Simulation summary

dysprosium gallium garnet (Dy3Ga5O12) was studied in LDA (remark: of the electrons alone, at long wavelengths), where its RI equals 2.04 and its optical anisotropy Δn equals 0.000.

Within r²SCAN+D3, rock salt AgBr is found to have an ion-clamped dielectric constant of 5.31. Experiment gives it an electronic permittivity of 4.62 (298 K).

cubic Gd2O3 was studied in BEEF-vdW, where its V/N equals 16 Å³ per atom. In experiments on it, the volume is 15.80 Å³/atom (293 K, diffraction).

Within r²SCAN+D3, ZrAu2 (space group I4/mmm) is found to have a spin moment per Zr atom of 0.21 Bohr magnetons.

BeAlSiO4(OH) (space group P21/c) was studied in LDA, where its V/N equals 8 Å³ per atom. When it is measured, the volume is 8.67 Å³/atom (diffraction).

zinc blende AlP (space group F-43m) (at the r2SCAN geometry) was studied in LC-ωPBE, where its theoretical direct gap Eg^dir equals 9.01 eV. Experimentally, it has a smallest direct gap of 3.56 eV (300 K).

Within PBE0, α-V2O5 (space group Pmmn) is found to have a lattice constant a of 3.547 Å, a unit-cell edge length b of 11.306 Å and a length of lattice vector c of 4.812 Å. In the lab, V2O5 (Pmmn) shows a = 11.52 Å (oP14, on the paper's own axes).

Within RPBE, Fe2Mo3O8 (space group P6_3mc) (remark: in its own antiferromagnetic order) is found to have a magnetic moment of 0.0 μB/atom.

Within vdW-DF-cx, pyrite-type SiP2 (space group Pa-3) is found to have a lattice constant a of 5.715 Å. As measured, it has a = 5.705 Å (pyrite).

Within optB88-vdW, RbAg2SbS4 (space group P3221) is found to have a lattice constant a of 6.671 Å and a length of lattice vector c of 16.765 Å. In the lab, it shows a = 6.63, c = 16.7 Å (crystal structure determination).

CaIrO3 (space group Cmcm) was studied in vdW-DF2 (remark: in its own antiferromagnetic order), where its magnetic moment equals 0.0 μB/atom. Measurements on it find a saturation moment per atom of 0.008 μB (polycrystal, 5 K, SQUID magnetometry).

TbPO4 (space group I4_1/amd) was studied in PBEsol, under hydrostatic pressure, where its K0 equals 146 GPa.

Within HSEsol, orthorhombic BeSiN2 (space group Pna2_1) is found to have a theoretical direct gap Eg^dir of 6.55 eV.

Al2Mo3O12 (space group P21/c) was studied in RPBE, where its low-frequency dielectric constant equals 7.

LuCo3B2 (space group P6/mmm) was studied in rVV10, where its E_f equals -0.5 eV/atom.

Within vdW-DF3-opt2, monoclinic perovskite BiMnO3 (space group C2/c) is found to have a magnetic moment of 0.8 μB/atom. Experiment gives it a saturation moment per atom of 0.72 μB (monoclinic perovskite).

Within r²SCAN, ZnCr2Se4 (space group Fd-3m) is found to have a V/N of 21 Å³ per atom.

Within r²SCAN+D3, 3R-CuFeO2 (remark: the highest of several in any direction; with HSE06's ε∞) is found to have an ωLO(Γ) of 714 cm-1.

Within HSE06, TlCuSe2 (space group I-42d) is found to have a theoretical band-gap energy of 0.0 eV.

Within G0W0 and the Wannier-Mott model, for the lowest exciton, which may be dark or indirect, Nd10OSe14 (space group I4_1/acd) (geometry from r2SCAN plus rVV10 nonlocal correlation) (remark: with the binding by the Wannier–Mott model; 4f levels left out) is found to have a theoretical optical bandgap of 2.49 eV.

B20 PtAl (space group P213) was studied in optB88-vdW, where its E_f equals -1.1 eV/atom. In the lab, PtAl (P213) shows a formation enthalpy of -1.04 eV/atom (298 K).

B2 TmCd was studied in rVV10, where its longitudinal velocity of sound equals 3.27 km s⁻¹, its transverse elastic wave velocity equals 1.72 km s⁻¹ and its Debye temperature (ΘD) equals 189 K.

Within optB88-vdW, Er3Al5O12 (space group Ia-3d) is found to have a longitudinal velocity of sound of 7.20 km s⁻¹, a transverse elastic wave velocity of 4.15 km s⁻¹ and a Debye temperature (ΘD) of 620 K. Measurements on Er3Al5O12 (Ia-3d) find a Debye temperature of 630 K.

B2 TlCl was studied in r²SCAN, where its K0 equals 28 GPa. Experiment gives it a bulk modulus of 24 GPa (adiabatic).